Task: estimate the PET-MAD-S 1.6 (machine-learned potential) result for a neutral Si vacancy (3-fold site) in Ge5Si2C5 (Pm) (24-atom cell, from the pure elements).
Answer: defect formation energy 1.04 eV

Q: What does GGA-PBE give for 211 MAX phase V2AlC(10-10) surface (10.1 Å film)?
A: The mean distance to the nearest neighbour is 2.168 Å, the distance between the film's outermost nuclei is 9.107 Å and the shortest distance between two atoms is 1.951 Å.

Task: estimate the RPBE+U result for TiO2(010) surface (Pnma) (5.5 Å film) (remark: doubtful: it includes the strain energy of another functional's geometry).
Answer: surface energy 0.23 J/m²
Experiment gives TiO2 (rutile, P42/mnm) a mean surface energy of 2.2 J/m² (anhydrous surface).

Q: What does PBE0@PBE give for In3AlGa2S3Se3 (Cm)?
A: The calculated band gap is 2.25 eV.

Q: What does LAK give for Hf5Ga3 (P63/mcm) (remark: doubtful: the average over energy may be far from the value at the Fermi level itself, and can even change the other way)?
A: The density of states within about 0.4 eV of the Fermi level is 0.603 states/eV per atom.

Q: What does PBE+D3 give for the (010) surface of MgZn3O4 (Cm) (6.5 Å film)?
A: The electron affinity is 4.05 eV.

Task: estimate the GGA-PBE result for Ruddlesden-Popper Ba2PbO4(001) surface (20.1 Å film).
Answer: surface energy 0.53 J/m²

Q: What does rSCAN give for the point defect O_B in AlB2-type HfB2 (P6/mmm) (1 in 16) (remark: doubtful: it includes the strain energy of another functional's geometry)?
A: The substitution energy is 1.84 eV.

Q: What does GGA-PBE give for ordered Hf0.25Ti0.75(110) surface (P4/mmm) (4.2 Å film)?
A: The surface energy is 1.39 J/m².

Q: What does r²SCAN give for GaAlS3 (Cc)?
A: The mean electron mass is 0.38 electron masses.

Task: estimate the GGA-PBEsol result for the neutral point defect Vac_Ti in Hf2ZrTiO8 (I-4) (48-atom cell).
Answer: net spin moment of the cell 4 μB and largest spin moment on one atom 0.584 μB

Q: What does GGA-PBEsol give for the neutral point defect Vac_Pt in PtBi2 (I4/mmm) (27-atom cell)?
A: The mean outward shift of the defect site's first shell of neighbours is 0.028 Å and the largest shift of a host atom is 0.187 Å.

Task: estimate the DFT-LDA result for Na2TaNbO6 (P4/mmm).
Answer: volume 12.0 Å³ per atom

Task: estimate the GGA-PBE result for AlGa3PBi2Sb (Cm) (remark: doubtful: it includes the strain energy of another functional's geometry).
Answer: energy of mixing from Ga4PBi2Sb and Al4PBi2Sb in the I-42m structure 1.914 meV/atom

Task: estimate the r2SCAN+SOC result for Li2AuP(0001) surface (P63/mmc) (11.7 Å film).
Answer: work function 1.68 eV

Q: What does r2SCAN+rVV10 give for the point defect O_N (next to 6 Zr) in Hf2Zr2CN3 (R3m) (1 in 12) (remark: doubtful: it includes the strain energy of another functional's geometry)?
A: The substitution energy is -1.70 eV.

Task: estimate the HSE06@PBE result for AgSbSeTe(11-20) surface (P3m1) (6.4 Å film).
Answer: ionization potential 5.07 eV

Task: estimate the PBE0 result for a 2D sheet of CdI2-type MgCl2 (1 layer).
Answer: calculated smallest direct gap 8.114 eV
In the lab, bulk MgCl2 (R-3m) shows a band gap of 9.2 eV.

Task: estimate the r²SCAN result for the neutral point defect Vac_P (site 1 of 3) in ordered InP0.6As0.4 (Cm) (30-atom cell).
Answer: mean outward shift of the defect site's first shell of neighbours -0.177 Å and largest shift of a host atom 0.755 Å

Q: What does HSE06@PBE give for the (110) surface of tetragonal BaO2 (I4/mmm) (10.7 Å film) (remark: doubtful: the cell, or its vacuum, may be too small for this result)?
A: The calculated smallest direct gap is 3.774 eV.

Task: estimate the GGA-PBEsol result for Ga2AlInO6 (Cm).
Answer: energy of formation -2.14 eV per atom

Q: What does GGA-PBEsol give for Y2AlSnSi2 (C2/m)?
A: The density of states within about 0.2 eV of the Fermi level is 0.385 states/eV per atom.

Q: What does GGA-PBE give for ordered Hf0.5Zr0.5O2(110) surface (I41/a) (5.4 Å film)?
A: The electron affinity is 2.55 eV.

Q: What does PBE0 give for Ag2CeYSe4(100) surface (C2/m) (12.3 Å film)?
A: The net moment is 0.12 μB per atom.

Task: estimate the PBE0@PBE result for ordered Ge0.25Si0.75O2 (Cmmm).
Answer: calculated widest gap near the Fermi level 6.839 eV and calculated gap between filled and empty levels 6.839 eV

Q: What does WC give for the (11-20) surface of CSi3 (P3m1) (10.1 Å film) (remark: doubtful: it includes the strain energy of another functional's geometry)?
A: The surface energy is 0.61 J/m².

Task: estimate the DFT-LDA result for the neutral point defect Vac_Zn (next to 3 Se and 1 Te) in ordered ZnSe0.5Te0.5 (P3m1) (36-atom cell, from the pure elements) (remark: doubtful: it includes the strain energy of another functional's geometry).
Answer: defect formation energy 2.06 eV

Q: What does PBE+D3(BJ) give for the neutral point defect Vac_Ag in alpha′-Ag3In (Pm-3m) (32-atom cell) (remark: doubtful)?
A: The density of states within about 0.4 eV of the Fermi level is 0.352 states/eV per atom.

Task: estimate the WC result for the (110) surface of zinc-blende CdS (F-43m) (10.3 Å film).
Answer: electron affinity 4.44 eV
Experimentally, CdS (P63mc) has an electron affinity of 4.8 eV (single crystal, photoemission).

Q: What does GGA-PBE give for the point defect Ge_Al (next to 4 Ag and 8 Al) in AgAl3 (C2/m) (1 in 27)?
A: The lattice constant a is 9.588 Å, the lattice constant b is 2.893 Å, the lattice constant c is 4.955 Å, the mean distance from the doped site to its 12 nearest neighbours is 2.909 Å and the change in volume per atom is 0.231 %.

Task: estimate the PBE+SOC result for Ag3Pt (Pm-3m).
Answer: calculated band gap 0.00 eV

Q: What does HSE06@PBE give for B3Al2As5(100) surface (C2) (16.5 Å film)?
A: The ionization potential is 4.92 eV.